Crystal, Space group, System, experiment, Theory, Remark, Result
orthorhombic LiAgGeO₃, #19, -, -, optPBE-vdW, -, E_f -1.5 eV/atom
BaAu2Sn2, I4/mmm, -, -, SOGGA, -, E_f -0.6 eV/atom
triclinic ordered Na₀.₅Li₀.₅NiO₂, #2, -, -, DFT-PBEsol, -, calculated energy gap 0.0 eV
orthorhombic RbHS, #63, "(001) biaxial strain, ε = +2%", -, DFT (r2SCAN), -, lattice parameter along the a axis 5.062 Å; cell length b 7.350 Å; length of lattice vector c 8.599 Å; ρ_calc 2.461 g/cm^3; mean NN distance 2.010 Å; shortest S–neighbor distance in the first coordination shell 1.347 Å
monoclinic VSeTe, #12, -, -, BEEF-vdW, doubtful, V/N 25 A^3/atom
triclinic Ca₂V₂O₇, #2, "(001) biaxial strain, ε = -1%", "unstrained Ca2V2O7 (P-1): band gap = 2.67 eV (powder, UV-visible absorption edge)", hybrid DFT (HSE06), -, calculated minimum direct energy gap 4.634 eV
BaCo2C2, I4/mmm, -, -, DFT (r2SCAN), -, N(E) within ~0.2 eV of EF 0.287 states/eV per atom
SbInSe2Te, Cm, on the lattice of SbGaSe2Te, -, rVV10, -, lowest zone-center optical phonon frequency (negative if imaginary) 33.68 cm^-1
Cs2I5Cl, R-3m, -, -, hybrid DFT (HSE06), -, calculated energy gap 2.4 eV
rhombohedral SrPt₂Al, #166, -, -, hybrid DFT (HSE06), -, N(E) within ~0.2 eV of EF 0.334 states/eV per atom; avg. Fermi velocity vF 7.141 10⁵ m/s
RaAuSF, P4/nmm, -, -, DFT (r2SCAN), -, E_f -2.0 eV/atom
tetragonal Au₈Al, #139, -, -, DFT-PBEsol, doubtful, N(E) within ~0.2 eV of EF 0.336 states/eV per atom
monoclinic ScInNb₂S₈, #3, -, -, hybrid DFT (HSE06), -, calculated energy gap 0.9 eV
trigonal BaIrPdO₆, #149, "-2.4% biaxial strain in (0001), no Poisson relaxation", -, hybrid DFT (HSE06), -, calculated energy gap 1.5 eV
tetragonal NiCuAl₂, #123, -, -, DFT-PBEsol, without LO-TO splitting, top zone-centre optical mode 350 cm^-1
delta-Al₃Ni₂, -, -3% [11-20] uniaxial strain, -, MEAM (force field), -, lowest zone-center optical phonon frequency (negative if imaginary) 201.8 cm^-1
cubic LiZnP, #216, at a pressure of 9 GPa, LiZnP (F-43m) at ambient pressure: volume = 16.08 Å³/atom (diffraction), DFT-PBEsol, -, V/N 14 A^3/atom
orthorhombic Cs₂AuBr, #63, -, -, PET-MAD-S 1.6 (machine-learned potential), -, K0 11 GPa
NbRu2Al, Fm-3m, "+1.5% uniaxial strain along [111], other dimensions held", -, hybrid DFT (HSE06), without LO-TO splitting, top zone-centre optical mode 308 cm^-1
vacancy-ordered double perovskite Rb₂SnCl₆, -, -2% [001] uniaxial strain, unstrained Rb2SnCl6 (Fm-3m): volume = 28.94 Å³/atom (diffraction), DFT (r2SCAN), -, V/N 29 A^3/atom
orthorhombic Ca₂SbF, #59, -, -, DFT-PBEsol, doubtful, electron band mass 0.21 m0
GeTe2, P3121, -, -, DFT-PBEsol, -, V/N 31 A^3/atom
tetragonal Cr₄Ir₃Rh, #139, -, -, LAK, -, N(E) within ~0.4 eV of EF 0.916 states/eV per atom
Sc2InTe, R3m, on the lattice of Sc2InSe, -, hybrid DFT (HSE06), -, N(E) within ~0.2 eV of EF 0.502 states/eV per atom